Computed values

According to HSE06 hybrid DFT, Cr2GaNaO8 (C2/m) ((100) biaxial strain, ε = +3.6%) has a cell parameter a of 8.396 Å, a b-axis lattice constant of 5.643 Å, a lattice parameter c of 7.203 Å, a crystallographic density Dx of 3.160 g/cm3, a mean nearest-neighbor separation of 1.717 Å and a distance from gallium to the closest atom in its first coordination shell of 1.947 Å.

According to rev-vdW-DF2, WNbS4 (P2/m) has a DOS near EF (about ±0.2 eV) of 0.511 states/eV per atom.

At the r2SCAN meta-GGA level, AlNaSi (P4/nmm) shows a ΔEf of -0.15 eV per atom.

At the r²SCAN+rVV10 level, HfZrSe2Te2 (P2/m) shows a cell volume per atom of 28.4 Å3/atom.

According to r2SCAN meta-GGA, cubic SrTiO3 (Pm-3m) has a photon energy at which the absorption coefficient reaches 10 μm⁻¹ of 3.065 eV, a refractive index at a wavelength of 589 nm of 2.542, an absorption index k at 589 nm of 0.000 and a refractive index at a wavelength of 193 nm of 1.637. In the lab, it shows a refractive index of 2.38 (cubic, at 656.3 nm).

At the r2SCAN meta-GGA level, Hg4CdS2Se3 (Imm2) shows a ΔEf of -0.32 eV per atom.

According to PET-OMat-S (machine-learned potential), CrTa11 (Cmmm) ((100) biaxial strain, ε = +1.6%) has an E_strain of 4.355 meV per atom and a mean biaxial stress (tension positive) of 2.526 GPa.

At the SevenNet-0+D3(BJ) (machine-learned potential) level, GaCd2AgSe4 (Cm) (ε_biax = +2% in the (010) plane, all other strains zero) shows an E_strain of 6.862 meV per atom and a mean biaxial stress (tension positive) of 1.955 GPa.

At the MACE-MPA-0+D3(BJ) (machine-learned potential) level, orthorhombic barium silicide (ε_biax = +3.6% in the (100) plane, all other strains zero) shows an E_strain of 18.69 meV per atom and a mean biaxial stress (tension positive) of 2.709 GPa.

At the HSE12s level, cubic TiS2 (Fd-3m) shows a calculated band gap of 0.33 eV. Experiment gives TiS2 (C6 (CdI2 type), P-3m1) an optical gap of 0.7 eV (298 K, near-stoichiometric, slightly Ti-rich).

At the DFT (PBEsol) level, MoV2 (P63/mmc) (with the lattice vectors of Fe2Mo) (remark: doubtful: the average over energy may be far from the value at the Fermi level itself, and can even change the other way) shows a DOS near EF (about ±0.4 eV) of 0.967 states/eV per atom.

According to r2SCAN meta-GGA, B4P3As (R3m) has a ΔEf of -0.38 eV per atom.

At the LAK level, ZnPd2Ni4Re (P-4m2) shows a calculated band gap of 0.00 eV.

At the r2SCAN meta-GGA level, WC-type molybdenum monophosphide ((11-20) biaxial strain, ε = +1%) shows a strain along the (11-20) plane normal of -0.721 %.

According to r2SCAN meta-GGA, C6Br4F8N2O6 (P-1) (remark: doubtful: it includes the strain energy of another functional's geometry) has a ΔEf of -0.77 eV per atom.

At the DFT (PBEsol) level, MgScAl6 (P4/mmm) (remark: without LO-TO splitting) shows a top zone-centre optical mode of 322 cm⁻¹.

According to HSE06+D3, C20H14N2 (P-1) (under 1 GPa) has a cell volume per atom of 8.6 Å3/atom. Measurements on C20H14N2 (P-1) at ambient pressure find a volume of 9.23 Å³/atom (293 K, diffraction).

At the DFT (PBEsol) level, Al5NAs2Sb2 (Cm) (at 0.5 GPa) shows a DOS near EF (about ±0.2 eV) of 0.094 states/eV per atom.

According to MACE-MPA-0 (machine-learned potential), Al8Cu3Ag (C222) has a Hill-averaged shear modulus GH of 30.72 GPa, an E_Hill of 83.46 GPa, a Voigt-Reuss-Hill Poisson ratio ν_VRH of 0.358, a polycrystalline longitudinal elastic wave velocity vl of 5.538 km s⁻¹, an aggregate shear-wave velocity VS of 2.601 km s⁻¹ and an elastic-constant Debye temperature TD of 348.3 K.

At the DFT (PBEsol) level, Cd2Co2Ir2ZrHf (P-4m2) (remark: without LO-TO splitting) shows a top zone-centre optical mode of 219 cm⁻¹.

According to GAM, C6Br4O6Ru2 (C2/m) (+2.4% shear strain between [100] and [010]) (remark: doubtful) has a conduction-band effective mass of 3.87 m0.

According to r2SCAN meta-GGA, RuCoLaBaO6 (I-4) has a DOS near EF (about ±0.2 eV) of 0.249 states/eV per atom, a spin polarization P close to the Fermi level of -99.94 % and a largest local spin magnetic moment μ_spin of 2.750 μ_B.

According to PET-MAD-S 1.6+D3(BJ) (machine-learned potential), Zr2HfSe6 (P-31c) ((0001) biaxial strain, ε = -1%) has a cell volume per atom of 24.9 Å3/atom.

At the SevenNet-l3i5 (machine-learned potential) level, Sn4CuAgNi2 (P-3m1) shows a ΔEf of -0.13 eV per atom.